Computed values

Compound & Symmetry & Case & Method & Atomic volume [Å³ per atom] & lab value \\
\hline
cubic Cs$_3$TaSe$_4$ (cesium tantalum selenide) & I$\bar{4}$3m, #217 & no spin & r2SCAN & 41.5 & - \\
tetragonal Ni$_8$B$_4$H$_3$ & P$\bar{4}$2m, #111 & - & r2SCAN & 7.3 & - \\
orthorhombic KFeO$_2$ (potassium iron oxide) & Pna2$_1$, #33 & - & PBE & 16.4 & KFeO2 (Pbca): volume 15.55 Å³/atom (diffraction) \\
chalcopyrite CdSiAs$_2$ & I$\bar{4}$2d, #122 & - & r2SCAN & 23.9 & - \\
monoclinic Y$_{11}$Mg$_2$Ni$_6$ intermetallic & Cm, #8 & - & r2SCAN & 24.1 & - \\
ZnN2H4Te & P21 & - & PBE & 14.1 & volume 13.15 Å³/atom (293 K, diffraction) \\
half-Heusler PbPdZr & - & - & r2SCAN & 22.3 & - \\
tetragonal BaZnSe$_2$ (barium zinc selenide) & I$\bar{4}$2d, #122 & - & HSEsol & 27.3 & - \\
trigonal ThTe$_2$ (thorium telluride) & P$\bar{3}$m1, #164 & no spin & r2SCAN+rVV10 & 40.0 & - \\
rhombohedral KPt$_3$PbS$_2$ (potassium platinum lead sulfide) & R$\bar{3}$m, #166 & - & r2SCAN+rVV10 & 23.1 & - \\
cubic SrGd$_2$Se$_4$ (strontium gadolinium selenide) & Fd$\bar{3}$m, #227 & - & r2SCAN & 33.0 & - \\
half-Heusler TiPtGe & F-43m & - & PBE0 & 17.4 & - \\
hexagonal CsRbNi$_2$I$_6$ (cesium rubidium nickel iodide) & P6$_3$/mmc, #194 & - & r2SCAN+rVV10 & 35.1 & - \\
monoclinic Sr$_2$Cu$_2$ThSe$_5$ (strontium copper thorium selenide) & C2/m, #12 & - & r2SCAN+rVV10 & 24.7 & - \\
cubic RbNbF$_6$ (rubidium niobium fluoride) & Fm$\bar{3}$m, #225 & - & HSE06 & 26.6 & - \\
tetragonal CaMnSi (calcium manganese silicide) & P4/nmm, #129 & - & r2SCAN+rVV10 & 20.5 & volume 20.81 Å³/atom (diffraction) \\
tetragonal Co$_2$FeAl intermetallic & I4/mmm, #139 & - & r2SCAN & 11.3 & - \\
MnSiO4 & C2/m & - & r2SCAN+U & 10.3 & - \\
Nb7Rh & I4/mcm & - & PBE & 18.0 & - \\
tetragonal BaMg$_2$Ag$_2$ intermetallic & I4/mmm, #139 & - & PBE & 27.9 & - \\
hexagonal ScInZr$_2$S$_6$ (scandium indium zirconium sulfide) & P6$_3$/mcm, #193 & - & r2SCAN+rVV10 & 26.4 & - \\
CaCd(CO3)2 & R-3 & - & r2SCAN & 11.9 & - \\
monoclinic SnTlSbSe$_3$ & C2/m, #12 & - & r2SCAN+rVV10 & 27.5 & - \\
Ba2TiReO6 & Fm-3m & - & HSE06 & 12.8 & - \\